LDA run on Ta2MoSe4Te2 (P-6m2) (remark: doubtful: it includes the strain energy of another functional's geometry) finished: ΔEf = -0.64 eV atom⁻¹
PBEsol run on niobium germanide Nb7Ge (I4/mmm, no. 139) finished: ΔEf = -0.08 eV atom⁻¹
PBEsol run on intermetallic Co6NiTa2V2 (P3m1, no. 156) finished: ΔEf = -0.11 eV atom⁻¹
PBEsol run on intermetallic CuCoPtPd (Pmmm, no. 47) finished: ΔEf = 0.00 eV atom⁻¹
r2SCAN run on intermetallic TaCo (P21/m, no. 11) finished: ΔEf = -0.15 eV atom⁻¹
PBEsol run on Cs2K2CdAsP (R-3m, no. 166), R-3m atomic arrangement with 100% mixed pairs finished: ΔEf = -0.36 eV atom⁻¹
GAM run on intermetallic ZrNi5 (C2/m, no. 12) finished: ΔEf = -0.18 eV atom⁻¹ [experiment: ZrNi5 (F-43m): formation enthalpy = -209.9 kJ/mol (powder, calorimetry)]
r2SCAN run on Ge3Si4C5 (P3m1) finished: ΔEf = 0.66 eV atom⁻¹
vdW-DF2 run on barium lead oxide BaPb3O4 (Cmmm, no. 65) finished: ΔEf = -1.73 eV atom⁻¹
PBEsol run on calcium lutetium nickel phosphide Ca2LuNi7P3 (I-4m2, no. 119) finished: ΔEf = -0.72 eV atom⁻¹
LDA run on NaSbF6 (sodium hexafluoroantimonate) (Fm-3m, no. 225) finished: ΔEf = -2.47 eV atom⁻¹ [experiment: formation enthalpy = -2060 kJ/mol (298 K)]
WC run on CdSnSTe (P21/m, no. 11) finished: ΔEf = -0.43 eV atom⁻¹
optB88-vdW run on SrHOCl (P3m1) finished: ΔEf = -2.44 eV atom⁻¹
LAK run on Ga2Al3PAs4 (Imm2, no. 44) (remark: doubtful: it includes the strain energy of another functional's geometry) finished: ΔEf = -0.56 eV atom⁻¹
r2SCAN run on Ba3SiS (Imma, no. 74) finished: ΔEf = -1.13 eV atom⁻¹
PBEsol run on intermetallic CuCo4 (I4/m, no. 87) finished: ΔEf = 0.09 eV atom⁻¹
SCAN run on KTlCdSiS4 (I222, no. 23) (remark: doubtful: it includes the strain energy of another functional's geometry) finished: ΔEf = -0.92 eV atom⁻¹
SevenNet-0 (machine-learned potential) run on Cr3BP (Cmcm, no. 63) (remark: doubtful: it relaxed to a cell whose proportions differ from the given one's by over 8%) finished: ΔEf = -0.43 eV atom⁻¹
PBEsol run on barium lead sulfide Ba2PbS3 (P-3m1, no. 164) finished: ΔEf = -1.60 eV atom⁻¹
RPA@r²SCAN run on P2O3 (Cmc21) finished: ΔEf = -1.62 eV atom⁻¹ [experiment: P4O6 (P21/m): formation enthalpy = -1641.2 kJ/mol, or -1.701 eV/atom (298 K)]
PBEsol run on Mg4Sn4Te3SSe4 (P1, no. 1) finished: ΔEf = -0.69 eV atom⁻¹
r²SCAN+D3(BJ) run on C10H8N2O2Te (P-1, no. 2) (remark: doubtful: it relaxed to a cell whose proportions differ from the given one's by over 8%) finished: ΔEf = -0.07 eV atom⁻¹
r2SCAN run on Sb3Te4 (P63/m) finished: ΔEf = 0.06 eV atom⁻¹
PBEsol+D3 run on Cd8SeTe7 (R3m, no. 160) (remark: doubtful: it includes the strain energy of another functional's geometry) finished: ΔEf = -0.21 eV atom⁻¹
PET-OMat-S (machine-learned potential) run on D019 MoCo3 (P63/mmc) finished: ΔEf = -0.07 eV atom⁻¹ [experiment: formation enthalpy = -21.2 kJ/mol (298 K, solid-electrolyte emf data)]
HSE06 run on Cu2ZnGeS4 (copper zinc germanium sulfide) (Aem2, no. 39) finished: ΔEf = -0.57 eV atom⁻¹
LDA run on cubic perovskite PbSnO3 (Pm-3m) finished: ΔEf = -1.64 eV atom⁻¹
PBEsol run on BiNiO3 (bismuth nickelate) (R3c, no. 161) finished: ΔEf = -1.07 eV atom⁻¹
HSE06 run on Cs3NaS4 (Immm) finished: ΔEf = -0.96 eV atom⁻¹
PET-MAD-S 1.6 (machine-learned potential) run on CaCu2SiSe3Te (Cm, no. 8), Cm atomic arrangement with 44% mixed pairs (remark: doubtful) finished: ΔEf = -0.72 eV atom⁻¹
PET-OMat-S (machine-learned potential) run on barium strontium magnesium silicide Ba4Sr3MgSi4 (Pm, no. 6) finished: ΔEf = -0.33 eV atom⁻¹
WC run on Ba2GeF8 (C2/m, no. 12) (remark: doubtful: it includes the strain energy of another functional's geometry) finished: ΔEf = -3.44 eV atom⁻¹